Calculations on Hg on the B site (Hg_B) (site 1 of 2) in cadmium pyroborate [P-1] (1 in 8) with r2SCAN yield a substitution energy of 7.86 eV.
Calculations on a sheet of SnSSe [C2/c] (1 layer) with HSE06+D3 yield a theoretical band gap of 1.92 eV. Experimentally, SnSSe (alloy, P-3m1) has a band gap of 1.59 eV (nanostructure, diffuse reflectance).
Calculations on Zr on the Ta site (Zr_Ta) in 2H-tantalum diselenide [P63/mmc] (12.5% Zr) with TM (remark: doubtful: the cells may differ in a second way, such as a distortion that only some of them made, so their differences needn't come from the stated change) yield a density of states within about 0.4 eV of the Fermi level of 0.578 states/eV per atom.
With HSE06, we obtain for Cr on the Bi site (Cr_Bi) (site 1 of 2) in bismuth tantalate [P-1] (1 in 4) a lattice constant a of 5.410 Å, a lattice constant b of 7.558 Å, a lattice constant c of 7.674 Å, a mean distance from the doped site to its 7 nearest neighbours of 2.235 Å and a change in volume per atom of -6.363 %.
Calculations on ScInCrWO8 [P3m1] with LDA+U yield a mean electron mass of 1.93 electron masses.
Calculations on the (001) surface of La2IrRhB2N2 [P-4m2] (7.5 Å film) with MGGAC yield a density of states within about 0.2 eV of the Fermi level of 0.274 states/eV per atom.
With LDA+SOC, we obtain for Mn3FeNi2 [P4/mmm] a theoretical band gap of 0.00 eV.
With r2SCAN+SOC, we obtain for the (010) surface of YSc2PtGa3Ge2 [Amm2] (17.8 Å film) (remark: doubtful: it includes the strain energy of another functional's geometry) a surface energy of 0.89 J/m².